| crystal | space group | case | theory | remark | result | experimental value |
|---|---|---|---|---|---|---|
| MgZnSe2 | P-4m2 | - | r2SCAN | - | ε_∞ (isotropic average) 5.217; isotropically averaged refractive index n(λ → ∞) 2.284 | - |
| hcp Tm | P63/mmc | +3% biaxial strain in the (0001) plane, other dimensions held | LDA | - | maximum site-projected spin moment 1.171 μ_B; E_strained − E_unstrained 11.06 meV/atom; mean in-plane stress (negative in compression) 2.043 GPa | unstrained Tm (hexagonal, P63/mmc): ordered moment = 7 μB (for Tm, neutron diffraction) |
| tin(IV) selenide | - | nanosheet, isotropic in-plane strain of +1% | SevenNet-0 (machine-learned potential) | - | E_strained − E_unstrained 1.446 meV/atom; mean normal membrane stress (tension positive) 0.522 N/m | - |
| CePdGa6 | P4/mmm | -2% biaxial strain in the (100) plane | r2SCAN | doubtful: the average over energy may be far from the value at the Fermi level itself, and can even change the other way | density of electronic states g(E) within roughly 0.2 eV on either side of the Fermi level 0.646 states/eV per atom | - |
| ilmenite-type zinc metastannate | - | - | PBEsol | - | cell length a 5.312 angstrom; unit-cell edge length c 14.04 angstrom | a = 5.284, c = 14.091 Å (powder, X-ray diffraction) |
| TiMoN₂ | P3̄m1 | - | PBEsol | without LO-TO splitting | highest optical phonon frequency at Γ 622 1/cm | - |
| GeSnO₄ | Cmmm | - | rigid-ion Morse (force field) | - | Voigt–Reuss–Hill shear modulus 136.7 GPa; isotropic Young's modulus in the Voigt–Reuss–Hill (VRH) scheme 346.2 GPa; ν (Hill average) 0.267; polycrystalline P-wave velocity 8.041 km s⁻¹; shear sound speed (polycrystalline) 4.535 km s⁻¹; Debye temperature Θ_D from the average sound velocity 683.0 K | - |
| Al₄N₃Sb | P3m1 | - | r2SCAN+D3(BJ) | doubtful: the cells may differ in a second way, such as a distortion that only some of them made, so their differences needn't come from the stated change | density of electronic states g(E) within roughly 0.4 eV on either side of the Fermi level 0.110 states/eV per atom | - |
| GeS | - | sheet, -2.4% biaxial strain in its plane | r2SCAN | - | ionization energy 5.29 eV | - |
| 2H-copper gallium oxide | P6₃/mmc | - | PBEsol | without LO-TO splitting | highest optical phonon frequency at Γ 749 1/cm | CuGaO2 (rhombohedral delafossite, R-3m): highest zone-centre phonon = 729 cm⁻¹ (Raman spectroscopy) |
| Mo2SSe3 | P-6m2 | - | LDA | - | calculated bandgap 0.33 eV | - |
| Cs₂LiLaI₆ | Fm3̄m | - | MACE-MPA-0+D3(BJ) (machine-learned potential) | without LO-TO splitting | highest optical phonon frequency at Γ 213 1/cm | - |
| TiTa2NbC4 | Cm | - | SevenNet-l3i5 (machine-learned potential) | without LO-TO splitting | highest optical phonon frequency at Γ 688 1/cm | - |
| AgIn₂Sn | Cmmm | - | LDA | - | cell length a 3.187 angstrom; lattice parameter b 5.482 angstrom; unit-cell edge length c 10.33 angstrom; crystal density 8.399 g/cm³; mean nearest-neighbour (NN) spacing 2.924 angstrom | - |
| HfTiN₂ | P4/mmm | (100) plane strained biaxially by -0.5% | PBEsol | - | V/N 10.4 Å³ per atom | - |
| BTO | P6₃/mmc | - | SevenNet-0 (machine-learned potential) | - | V/N 15.4 Å³ per atom | BaTiO3 (R3m): volume = 12.83 Å³/atom (diffraction) |
| cadmium metaarsenate | P3̄1m | (0001) plane strained biaxially by -0.75% | PBEsol | - | E_strained − E_unstrained 1.784 meV/atom; mean in-plane stress (negative in compression) -3.112 GPa | - |
| Ga₃Al₂Sb₂As₃ | R3m | - | PBE | - | ΔH_f -0.25 eV per atom | - |
| AuSbTe2O8 | P2 | - | PBEsol | - | average of the 6 shortest interatomic distances from the Te site 1.969 angstrom | - |
| Ba2PdHgO4 | P4/mmm | - | r2SCAN | doubtful: it includes the strain energy of another functional's geometry | ΔH_f -1.71 eV per atom | - |
| LuIn₃ | Pm3̄m | - | PET-OMAD-S (machine-learned potential) | - | polycrystalline P-wave velocity 3.095 km s⁻¹; shear sound speed (polycrystalline) 1.453 km s⁻¹; Debye temperature Θ_D from the average sound velocity 170.7 K | Debye temperature = 151 K (single crystal, Grüneisen-Bloch fit to resistivity) |
| InGaP₂ | P4̄m2 | lattice fixed to that of InGaAs₂ | SevenNet-0 (machine-learned potential) | - | bulk elastic modulus 31 GPa | - |
| silicon dioxide | I4₁/amd | - | r2SCAN | without LO-TO splitting | highest optical phonon frequency at Γ 942 1/cm | SiO2 (P42/mnm): highest zone-centre phonon = 966.2 cm⁻¹ (Raman) |
| TiSi6C7 | R3m | +1.5% biaxial strain in the (0001) plane | GFN1-xTB (tight binding) | - | reciprocal of the direction-averaged inverse hole effective mass 1.460 m₀ | - |
| corundum (aluminum oxide) | - | (0001) plane strained biaxially by -3.6% | PBE | - | average electron effective mass 0.40 m₀ | - |
| Ta₂CuAl | Pmmm | - | PBEsol | - | ΔH_f -0.06 eV per atom | - |
| monoclinic Cr3Se4 | C2/m | - | PET-OMat-S (machine-learned potential) | - | V/N 20.1 Å³ per atom | - |
| WSiC₂ | P3m1 | at 16 GPa | PBEsol | - | volume strain ε_V -5.764 % | - |
| BaAlSiH | P3m1 | +1% biaxial strain in the (0001) plane, other dimensions held | LDA (VWN) | - | average electron effective mass 0.32 m₀ | - |
| rubidium bromide | P6₃/mmc | - | PBEsol | - | V/N 49.8 Å³ per atom | RbBr (Fm-3m): volume = 40.65 Å³/atom (diffraction) |
| Al₂PAs | P3m1 | (0001) in-plane biaxial strain of +2%, no out-of-plane cell relaxation | r2SCAN | - | lowest zone-centre optic mode frequency (negative when imaginary) 53.41 1/cm; ε_∞ (isotropic average) 7.875; isotropically averaged refractive index n(λ → ∞) 2.806 | - |
| B2 ScAg | - | - | r2SCAN | - | V/N 19.9 Å³ per atom | volume = 19.86 Å³/atom (diffraction) |